DFT results

Within MACE-MPA-0 (machine-learned potential), rhombohedral BaSr2Al3Sn3H3 in No. 146 is found to have a single-crystal elastic constant C44 of 32.12 GPa, a Voigt-Reuss-Hill Poisson ratio ν_VRH of 0.239, a longitudinal wave velocity of the polycrystalline aggregate of 4.119 km/s, a speed of sound (shear waves, polycrystal) of 2.411 km/s and an elastic Debye temperature θ_D of 280.1 K.
Within PBEsol, trigonal Zr2TaVN4 in No. 156 is found to have a single-crystal elastic constant C44 of 102.5 GPa, a Voigt-Reuss-Hill Poisson ratio ν_VRH of 0.292, a longitudinal wave velocity of the polycrystalline aggregate of 7.239 km/s, a speed of sound (shear waves, polycrystal) of 3.922 km/s and an elastic Debye temperature θ_D of 593.4 K.
Within MACE-MPA-0 (machine-learned potential), trigonal HfTa3C2N2 in No. 156 is found to have a single-crystal elastic constant C44 of 107.3 GPa, a Voigt-Reuss-Hill Poisson ratio ν_VRH of 0.298, a longitudinal wave velocity of the polycrystalline aggregate of 5.744 km/s, a speed of sound (shear waves, polycrystal) of 3.079 km/s and an elastic Debye temperature θ_D of 455.0 K.
Within HSE06, cubic MgScPtZn in No. 216 is found to have a single-crystal elastic constant C44 of 66.86 GPa, a Voigt-Reuss-Hill Poisson ratio ν_VRH of 0.313, a longitudinal wave velocity of the polycrystalline aggregate of 4.457 km/s, a speed of sound (shear waves, polycrystal) of 2.323 km/s and an elastic Debye temperature θ_D of 300.2 K.
Within SevenNet-l3i5 (machine-learned potential), trigonal La2N in No. 164 (remark: doubtful: it relaxed to a cell whose proportions differ from the given one's by over 8%) is found to have a single-crystal elastic constant C44 of 7.79 GPa and a Voigt-Reuss-Hill Poisson ratio ν_VRH of 0.407.
Within SevenNet-l3i5 (machine-learned potential), tetragonal CaRhNiSi2 in No. 119 is found to have a single-crystal elastic constant C44 of 49.10 GPa, a Voigt-Reuss-Hill Poisson ratio ν_VRH of 0.321, a longitudinal wave velocity of the polycrystalline aggregate of 5.739 km/s, a speed of sound (shear waves, polycrystal) of 2.947 km/s and an elastic Debye temperature θ_D of 388.0 K.
Within HSE06, cubic ZrTaRu2 in No. 225 is found to have a single-crystal elastic constant C44 of 84.11 GPa, a Voigt-Reuss-Hill Poisson ratio ν_VRH of 0.350, a longitudinal wave velocity of the polycrystalline aggregate of 5.319 km/s, a speed of sound (shear waves, polycrystal) of 2.556 km/s and an elastic Debye temperature θ_D of 337.7 K.
Within PBEsol, trigonal Mg3Zn3S4Te2 in No. 156 is found to have a single-crystal elastic constant C44 of 11.37 GPa, a Voigt-Reuss-Hill Poisson ratio ν_VRH of 0.354, a longitudinal wave velocity of the polycrystalline aggregate of 4.522 km/s, a speed of sound (shear waves, polycrystal) of 2.150 km/s and an elastic Debye temperature θ_D of 250.4 K.
Within PBEsol, tetragonal HgAg2SiTe4 in No. 121 is found to have a single-crystal elastic constant C44 of 21.25 GPa, a Voigt-Reuss-Hill Poisson ratio ν_VRH of 0.362, a longitudinal wave velocity of the polycrystalline aggregate of 3.239 km/s, a speed of sound (shear waves, polycrystal) of 1.507 km/s and an elastic Debye temperature θ_D of 161.6 K.
Within MACE-MPA-0 (machine-learned potential), tetragonal Sc6InAgZn4 in No. 139 is found to have a single-crystal elastic constant C44 of 61.75 GPa, a Voigt-Reuss-Hill Poisson ratio ν_VRH of 0.256, a longitudinal wave velocity of the polycrystalline aggregate of 4.628 km/s, a speed of sound (shear waves, polycrystal) of 2.652 km/s and an elastic Debye temperature θ_D of 324.8 K.
TiNbV2N4 in P3m1 was studied in PET-OMat-S (machine-learned potential), where its single-crystal elastic constant C44 equals 82.87 GPa and its Voigt-Reuss-Hill Poisson ratio ν_VRH equals 0.360.
tetragonal Ti3IrRh2 in No. 123 was studied in PET-OMat-S (machine-learned potential), where its single-crystal elastic constant C44 equals 60.79 GPa, its Voigt-Reuss-Hill Poisson ratio ν_VRH equals 0.359, its longitudinal wave velocity of the polycrystalline aggregate equals 5.239 km/s, its speed of sound (shear waves, polycrystal) equals 2.457 km/s and its elastic Debye temperature θ_D equals 333.8 K.
tetragonal Li2BaHfO4 in No. 121 was studied in MACE-MPA-0 (machine-learned potential), where its single-crystal elastic constant C44 equals 19.75 GPa, its Voigt-Reuss-Hill Poisson ratio ν_VRH equals 0.309, its longitudinal wave velocity of the polycrystalline aggregate equals 4.235 km/s, its speed of sound (shear waves, polycrystal) equals 2.226 km/s and its elastic Debye temperature θ_D equals 303.8 K.
As measured, RuGa2 (orthorhombic TiSi2 type, Fddd) has a Debye temperature of 450 K (ceramic, from elastic constants, ultrasonic pulse echo). Within PET-OMAD-S (machine-learned potential), RuGa2 in I4/mmm is found to have a single-crystal elastic constant C44 of 113.0 GPa, a Voigt-Reuss-Hill Poisson ratio ν_VRH of 0.278, a longitudinal wave velocity of the polycrystalline aggregate of 5.425 km/s, a speed of sound (shear waves, polycrystal) of 3.011 km/s and an elastic Debye temperature θ_D of 416.0 K.
Within PBEsol, trigonal TiMo3CN3 in No. 156 is found to have a single-crystal elastic constant C44 of 255.8 GPa, a Voigt-Reuss-Hill Poisson ratio ν_VRH of 0.216, a longitudinal wave velocity of the polycrystalline aggregate of 9.107 km/s, a speed of sound (shear waves, polycrystal) of 5.483 km/s and an elastic Debye temperature θ_D of 843.2 K.
rhombohedral NaYIn2Cl6 in No. 146 was studied in SevenNet-0 (machine-learned potential), where its single-crystal elastic constant C44 equals 7.50 GPa, its Voigt-Reuss-Hill Poisson ratio ν_VRH equals 0.345, its longitudinal wave velocity of the polycrystalline aggregate equals 2.885 km/s, its speed of sound (shear waves, polycrystal) equals 1.403 km/s and its elastic Debye temperature θ_D equals 150.4 K.